- Ba3CuSi2 in Pnma: DFT (r2SCAN) electrons per atom (filled shells, Ba 5p) 6.0, band centre from the Fermi level (filled shells, Ba 5p) -13.72 eV, electrons per atom (filled shells, Cu 3d) 9.8, band centre from the Fermi level (filled shells, Cu 3d) -2.81 eV, electrons per atom (filled shells, Si 3p) 4.0, band centre from the Fermi level (filled shells, Si 3p) -1.09 eV
- NiS3O9 in Cc: r²SCAN+U bulk over shear modulus 1.99, longitudinal sound speed 4.30 km/s, transverse sound speed 2.36 km/s, mean sound speed 2.63 km/s, Debye temperature 325 K, minimum lattice thermal conductivity 0.87 W/(m K)
- CaZn2As2 in P-3m1: DFT (r2SCAN) volume 21 Å³/atom; vs experiment: volume = 21.03 Å³/atom (diffraction)
- TaH6C2O2Br3 in P-1: r²SCAN+SOC valence spin splitting 0.00 meV, valence spin splitting coefficient α 0.00 eV Å, conduction spin splitting 0.00 meV, conduction spin splitting coefficient α 0.00 eV Å
- CuHF3 in P21/c: r²SCAN+U energy above hull 22 meV/atom, density 3.91 g/cm³
- Cs2KRhI6 in Fm-3m: r²SCAN+rVV10 energy above hull 59 meV/atom, cohesive energy 2.85 eV/atom, density 4.63 g/cm³, formation energy with spin-orbit coupling -1.132 eV/atom
- Y4Ni3In16 in P4/mmm: DFT (r2SCAN) colour CIELAB (L*) 84, colour CIELAB (a*) -1, colour CIELAB (b*) 1, colour CIELAB (C*) 1
- RbScHBP2O9 in P-1: DFT (r2SCAN) bulk over shear modulus 1.69, longitudinal sound speed 5.86 km/s, transverse sound speed 3.37 km/s, mean sound speed 3.74 km/s, Debye temperature 482 K, minimum lattice thermal conductivity 1.3 W/(m K)
- TmPtGa in Pnma: DFT (r2SCAN) mean Bader charge (Tm) 1.69 e, mean Bader charge (Pt) -1.81 e, mean Bader charge (Ga) 0.12 e
- Ta2Ni21B6 in Fm-3m: DFT (r2SCAN) nearest neighbours (Ni–B) 2.05 Å, nearest neighbours (Ni–Ni) 2.35 Å, nearest neighbours (Ta–Ni) 2.42 Å
- Ca5AuSi2 in I4/mcm: DFT (r2SCAN) interband ε2 (0.5 eV) 34, interband ε2 (0.75 eV) 24, interband ε2 (1 eV) 15, interband ε2 (1.25 eV) 15, interband ε2 (1.5 eV) 15, interband ε2 (2 eV) 12
- Sc2TiNi2 in Immm: DFT (r2SCAN) width of hyperbolic range 0.00 eV, mean interband ε2 from 800 to 2500 nm 46
- MgHF3 in P21/m: r²SCAN+rVV10 mean Bader charge (Mg) 1.79 e, mean Bader charge (H) 0.75 e, mean Bader charge (F) -0.85 e
- BiI2F in Immm: r²SCAN+rVV10 hole density of states mass 4.9 m_e, effective density of valence states at 300 K 2.7e+20 per cm³, distance to the next valence band 0.19 eV
- MgAgGa6 in Cmmm: DFT (r2SCAN) absorption of a small sphere in water (400 to 700 nm) 3.9 μm²/μm³, absorption of a small sphere in water (700 to 1350 nm) 0.89 μm²/μm³
- Sr2CuRuO6 in I4/m: r²SCAN+U mean Bader charge (Sr) 1.64 e, mean Bader charge (Cu) 1.27 e, mean Bader charge (Ru) 2.21 e, mean Bader charge (O) -1.13 e
- Rb4InI5 in I4: r²SCAN+rVV10 band centre from the valence band top (filled shells, I 5p) -1.65 eV
- LaOBr in P4/nmm: DFT (r2SCAN) hole mass (in the ab plane) 1.8 m_e, hole mass (along c) 1.3 m_e
- MgNi2Al3 in P4/mmm: DFT (r2SCAN) electrons per atom (filled shells, Ni 3d) 9.0, band centre from the Fermi level (filled shells, Ni 3d) -2.42 eV, electrons per atom (filled shells, Al 3p) 2.6, band centre from the Fermi level (filled shells, Al 3p) -4.04 eV
- YRuAl in Pnma: DFT (r2SCAN) reflectance (450 nm) 60 %, reflectance (550 nm) 65 %, reflectance (633 nm) 65 %, reflectance (650 nm) 65 %
- PbBOF3 in P21/c: r²SCAN+rVV10 nearest neighbours (B–O) 1.43 Å, nearest neighbours (B–F) 1.44 Å, nearest neighbours (Pb–F) 2.39 Å
- Sc5Si2Sb in I4/mcm: DFT (r2SCAN) (remark: metallic, and in good metals electrons carry most of the heat) bulk over shear modulus 1.69, longitudinal sound speed 6.17 km/s, transverse sound speed 3.55 km/s, mean sound speed 3.94 km/s, Debye temperature 427 K, minimum lattice thermal conductivity 0.98 W/(m K)
- CoNbTe2 in Cmce: r²SCAN+rVV10 log moment slope with log volume 1.25, hydrostatic bulk modulus 35.5 GPa
- Sc3Pt2AuIn3 in P-62m: DFT (r2SCAN) states at the Fermi level 0.39 per eV per atom